Calculated properties

Task: estimate the r2SCAN+D3(BJ) result for C22F14 [P21/c] (-3% biaxial strain in the (010) plane).
Answer: directionally averaged hole effective mass (harmonic mean) 2.727 m₀

Q: What does DFT-PBEsol give for NaMgSb [#129] (+1% [110] uniaxial strain) (remark: doubtful)?
A: The ε(0) is 17.6.

Q: What does SCAN give for KAgO2 [Pmmm] (-2% biaxial strain in the (001) plane)?
A: The directionally averaged hole effective mass (harmonic mean) is 1.676 m₀, the strain energy is 6.057 meV per atom and the mean in-plane normal stress in the tension-positive convention is -2.877 GPa.

Q: What does DFT-HSE06 give for PtTaNbTe₆ [#8] (+3% equibiaxial strain in (001))?
A: The density of states within about 0.2 eV of the Fermi energy is 0.183 states/eV per atom.

Q: What does HISS give for Zr₈OsRu [#2] (+0.8% [001] uniaxial strain)?
A: The density of states within about 0.2 eV of the Fermi energy is 0.869 states/eV per atom.

Q: What does HISS give for MgNi2Te3 [P6322] (+1.6% biaxial strain in the (0001) plane, other dimensions held)?
A: The density of states within about 0.4 eV of the Fermi energy is 0.400 states/eV per atom, the strain energy is 6.058 meV per atom and the mean in-plane normal stress in the tension-positive convention is 2.832 GPa.

Q: What does MACE-MPA-0 (machine-learned potential) give for HfAuGeSi [#129] (remark: without LO-TO splitting)?
A: The highest phonon wavenumber at q = 0 (without LO–TO splitting) is 238 cm⁻¹.

Task: estimate the v2-sregTM result for Co₃CuAl₂ [#156] (under 6 GPa pressure).
Answer: density of states within about 0.2 eV of the Fermi energy 0.644 states/eV per atom, near-E_F spin polarization -33.92 % and maximum atom-resolved spin moment 1.426 μ_B

Q: What does HSEsol give for zircon gadolinium orthovanadate (-2.4% [001] uniaxial strain)?
A: The calculated energy band gap is 4.43 eV.

Task: estimate the MACE-MPA-0 (machine-learned potential) result for PbSnMgTe₃ [#12] (C2 atomic arrangement with 57% mixed pairs).
Answer: compression modulus 39 GPa

Task: estimate the DFT-r2SCAN result for Al₃GaN₄ [#221].
Answer: calculated energy band gap 2.50 eV
Experiment gives Al0.75Ga0.25N (alloy, wurtzite, P63mc) a band gap of 5.25 eV (film, 300 K, deep-UV photoluminescence).

Q: What does vdW-DF-cx give for Ag₇Cu [#123]?
A: The calculated energy band gap is 0.00 eV.

Task: estimate the DFT-r2SCAN result for TaCoNi₂ [#38] (-1.5% equibiaxial strain in (001)).
Answer: density of states within about 0.2 eV of the Fermi energy 0.350 states/eV per atom, strain energy 8.031 meV per atom and mean in-plane normal stress in the tension-positive convention -7.287 GPa

Q: What does DFT-PBEsol give for CaLaIrZn [#38]?
A: The E_form is -0.44 eV atom⁻¹.

Task: estimate the MACE-MPA-0 (machine-learned potential) result for FeZn₆ [#225].
Answer: E_form 0.00 eV atom⁻¹

Q: What does PBE+U give for K₂V₂Al₂O₇ [#8]?
A: The net magnetization is 0.31 μB per atom.